DFT results

The $\mathrm{S_{As}}$ defect (site 4 of 5) in Al$_2$B$_3$As$_5$ (space group Cm, no. 8) (1 in 15) was studied in PBE+D3(BJ) (remark: doubtful: it includes the strain energy of another functional's geometry), where its substitution energy equals 0.9 eV.

A (001) film of PtAl (about 7 Å thick, with Ga for the outermost Al) was studied in PBEsol, where its computed energy band gap equals 0.0 eV.

A neutral P vacancy in Al3InP4 (space group P-43m) (32-atom cell) was studied in PBEsol (remark: doubtful), where its net spin magnetic moment per cell equals 1 Bohr magnetons.

The (010) surface of SnGe$_2$N$_4$ (space group P2$_1$/m, no. 11) (4.8 Å film) was studied in SCAN, where its electron affinity (EA) equals 5.9 eV.

The (110) surface of Zr$_2$CN (space group P4/mmm, no. 123) (11.5 Å film) was studied in r2SCAN+SOC, where its work function φ equals 2.8 eV.

The (001) surface of zinc metaphosphate (space group C2/c, no. 15) (4.7 Å film) was studied in PW91, where its electron affinity (EA) equals 5.2 eV.

BeCd$_2$Te$_3$ (space group Imm2, no. 44) was studied in r²SCAN, where its static k value equals 10.

Within WC, a neutral Pb-on-Ca antisite in CaPbTe2 (space group P4/mmm) (32-atom cell) (remark: doubtful) is found to have a computed widest band gap in the vicinity of the Fermi level of 1.029 eV.

The neutral $\mathrm{Va_{O}}$ defect (next to 1 Si) in magnesium metasilicate (space group C2/m, no. 12) (30-atom cell, from the pure elements) was studied in SCAN (remark: doubtful: it includes the strain energy of another functional's geometry), where its E$_{form}$ equals 6.4 eV.

Within LDA, a sheet of Janus SnSSe (space group P3m1) (3 layers) (remark: doubtful) is found to have an ionization potential of 6.0 eV.

Within PBE, MgZnGa4O8 (space group F-43m) is found to have a density ρ of 5.446 g/cm^3, an average nearest-neighbour interatomic distance of 2.004 Å, a lattice constant a of 8.460 Å, an average bond length from Mg to its 4 closest atoms of 1.993 Å and an average bond length from Zn to its 4 closest atoms of 2.001 Å.

Within LDA, a sheet of Hf2ZrS3Se3 (space group Cm) (3 layers) is found to have an electron affinity (EA) of 5.5 eV.

The $\mathrm{P_{N}}$ defect in Ti$_4$C$_3$N (space group R-3m, no. 166) (1 in 4) was studied in PBEsol, where its lattice constant a equals 3.058 Å, its lattice constant c equals 29.91 Å, its average distance from the dopant site to its 6 nearest neighbors equals 2.298 Å and its ΔV$_{atom}$/V$_{atom}$ equals 3.570 %.

Within r2SCAN+rVV10, a sheet of Al2TeSe (space group R3m) (3 layers) (remark: doubtful) is found to have an electron affinity (EA) of 3.8 eV.

Within SevenNet-0 (machine-learned potential), hafnium titanate (space group Pmn2$_1$, no. 31) is found to have a mean atomic volume of 19 Å³/atom.

Within PBE, the $\mathrm{Ge_{P}}$ defect in InAlP$_2$ (space group P-4m2, no. 115) (25% Ge) is found to have a computed widest band gap in the vicinity of the Fermi level of 0.309 eV and a computed HOMO-LUMO gap of 0.000 eV. In experiments on Al0.5In0.5P (alloy, F-43m), the smallest direct gap is 2.69 eV (film, 5 K).

The (100) surface of MoPt (space group Pmma, no. 51) (4.5 Å film) was studied in PBE, where its near-Fermi-level density of states (DOS, window half-width ≈ 0.2 eV) equals 1.264 states/eV per atom.

A sheet of BiSbTe3 (space group R3m) (2 layers) was studied in PBEsol+D3(BJ), where its cleavage energy equals 0.8 J m-2.

Within PBE, the (010) surface of BaAu$_2$PbO$_4$ (space group C2/m, no. 12) (7.6 Å film) is found to have a specific surface energy of 0.3 J m-2.

The (100) surface of WRuO$_4$ (space group Cmmm, no. 65) (10.2 Å film) was studied in PBE, where its work function φ equals 5.6 eV.

The (11-20) surface of ferroelectric LiTaO3 (space group R3c) (5.1 Å film) was studied in LDA (remark: doubtful: it includes the strain energy of another functional's geometry), where its specific surface energy equals 1.5 J m-2.

Within PBE, the (010) surface of CoAuSe$_4$ (space group P2$_1$/c, no. 14) (6.0 Å film) (remark: doubtful) is found to have a near-Fermi-level density of states (DOS, window half-width ≈ 0.2 eV) of 0.522 states/eV per atom.

Within PBEsol, Cs$_4$SnTe$_3$S (space group R3m, no. 160) is found to have a mean atomic volume of 46 Å³/atom.

In$_2$GaAl$_2$P$_5$ (space group Cm, no. 8) was studied in TPSS (remark: doubtful: it includes the strain energy of another functional's geometry), where its enthalpy of mixing ΔH$_{mix}$ from the Cm end members Ga$_3$Al$_2$P$_5$ and In$_3$Al$_2$P$_5$ equals 11.84 meV per atom.

Within PBEsol, the (010) surface of TiGeO$_4$ (space group Cmmm, no. 65) (12.9 Å film) is found to have a specific surface energy of 0.9 J m-2.

In3Sb3SeTe5S3 (space group Cm) was studied in PBE+D3, where its mean atomic volume equals 29 Å³/atom.

Within HSE06, InGa$_2$AlO$_6$ (space group Cm, no. 8) is found to have a computed widest band gap in the vicinity of the Fermi level of 3.567 eV and a computed HOMO-LUMO gap of 3.567 eV.

Within r2SCAN+D3(BJ), a sheet of Hg3AsSe3SI (space group P63mc) (2 layers) is found to have an average nearest-neighbour interatomic distance of 2.508 Å, a vertical height h between the lowest and highest atoms of 8.550 Å and a mean layer spacing of 5.078 Å.

Pt$_2$GeSi (space group Pmn2$_1$, no. 31) was studied in PBEsol, where its heat of formation equals -0.6 eV per atom.

InGaNAs (space group P3m1) was studied in PET-OMat-S (machine-learned potential), where its VRH shear modulus G equals 14.42 GPa, its VRH-averaged elastic modulus E equals 40.33 GPa, its single-crystal elastic constant C11 equals 67.67 GPa, its single-crystal elastic constant C12 equals 57.51 GPa, its single-crystal elastic constant C13 equals 58.28 GPa and its single-crystal elastic constant C33 equals 151.3 GPa.

The neutral $\mathrm{Va_{Fe}}$ defect (site 1 of 2) in Fe$_3$CoB$_4$ (space group Amm2, no. 38) (24-atom cell, from the pure elements) was studied in PET-OMat-S (machine-learned potential), where its E$_{form}$ equals 1.8 eV.

The $\mathrm{N_{S}}$ defect (site 3 of 3) in W$_2$S$_3$Se (space group P3m1, no. 156) (1 in 12) was studied in PET-OMat-S+D3(BJ) (machine-learned potential), where its substitution energy equals 1.9 eV.